Computed values

At the PET-OMat-S (machine-learned potential) level, In4P2AsSb (Pm, No. 6) shows a V/N of 29.7 Å3/atom.

According to DFT (PBEsol), Ba8As4OH2 (I4/mmm, No. 139) (-0.5% uniaxial strain along [001]) has a V/N of 29.6 Å3/atom.

At the DFT (PBEsol) level, Li2TaNbO6 (C2, No. 5) (-1% biaxial strain in the (100) plane) shows a V/N of 11.7 Å3/atom.

At the MACE-MPA-0 (machine-learned potential) level, In4PAs3 (R3m) (+2.4% uniaxial strain along [11-20]) shows a V/N of 29.1 Å3/atom.

In experiments on Zn3As2 (Pn-3m), the volume is 19.61 Å³/atom (diffraction). At the DFT (PBEsol) level, Zn3As2 (trizinc diarsenide) (Pn-3m, No. 224) shows a V/N of 19.9 Å3/atom.

According to DFT (PBE), CuPF4 (Cmmm, No. 65) (at 8 GPa) has a V/N of 12.1 Å3/atom.

Experimentally, unstrained TiTe2 (P-3m1) has a volume of 26.76 Å³/atom (diffraction). According to PBE+D3(BJ), 1T-TiTe2 (P-3m1) (+2% biaxial strain in the (0001) plane) has a V/N of 25.9 Å3/atom.

Measurements on LiZnP (F-43m) find a volume of 16.08 Å³/atom (diffraction). According to DFT (PBEsol), LiZnP (F-43m) has a V/N of 15.2 Å3/atom.

According to vdW-DF-C09, NiRu3Si8 (Pm-3m, No. 221) has a V/N of 14.8 Å3/atom.

At the r2SCAN meta-GGA level, FeGa4 (Im-3m, No. 229) (remark: doubtful) shows a V/N of 16.7 Å3/atom.

According to DFT (PBEsol), GaAl3N4 (Cm, No. 8) has a V/N of 10.7 Å3/atom.

As measured, NaCl (Fm-3m) at ambient pressure has a volume of 22.19 Å³/atom (diffraction). According to DFT (PBE), rocksalt common salt (at 1 GPa) has a V/N of 22.0 Å3/atom.

According to SevenNet-l3i5 (machine-learned potential), K2NaCl3 (P-3m1, No. 164) (P-3m1 order with 17% unlike pairs) has a V/N of 29.1 Å3/atom.

At the GFN1-xTB (tight binding) level, Ir7Ni (C2/m, No. 12) (-1.2% biaxial strain in the (100) plane) shows a V/N of 14.7 Å3/atom.

At the PET-MAD-S 1.6 (machine-learned potential) level, Cs4WTeO6 (P3, No. 143) shows a V/N of 27.2 Å3/atom.

At the DFT-LDA level, zincblende gallium bismide shows a V/N of 30.5 Å3/atom.

At the DFT (PBEsol) level, In2PSb (R3m) shows a V/N of 29.8 Å3/atom.

In the lab, unstrained SrBiO3 (P21/c) shows a volume of 15.38 Å³/atom (diffraction). According to r2SCAN meta-GGA, SrBiO3 (P21/c) (+3% biaxial strain in the (001) plane) has a V/N of 16.2 Å3/atom.

According to MACE-MPA-0 (machine-learned potential), ScPb2TaO6 (Amm2, No. 38) (+1% uniaxial strain along [001]) has a V/N of 14.4 Å3/atom.

Experiment gives unstrained WO3 (P21/c) a volume of 13.22 Å³/atom (diffraction). At the DFT (PBEsol) level, WO3 (tungstia) (Pm-3m, No. 221) (-0.8% biaxial strain in the (111) plane) shows a V/N of 13.7 Å3/atom.

As measured, Ni3Sn (Fm-3m) has a volume of 13.37 Å³/atom (diffraction). At the MACE-MPA-0 (machine-learned potential) level, Ni3Sn (Fm-3m) shows a V/N of 13.0 Å3/atom.

According to CHGNet 0.3.0 (machine-learned potential), Cs2CdSeSO6 (R3m) (at 4.5 GPa) has a V/N of 16.9 Å3/atom.

According to DFT (PBE), Mg2TiGeO6 (R3, No. 146) (-1.6% biaxial strain in the (10-10) plane) has a V/N of 10.1 Å3/atom.

At the DFT (PBE) level, PtAuZn2Ge2 (R-3m, No. 166) shows a V/N of 18.7 Å3/atom.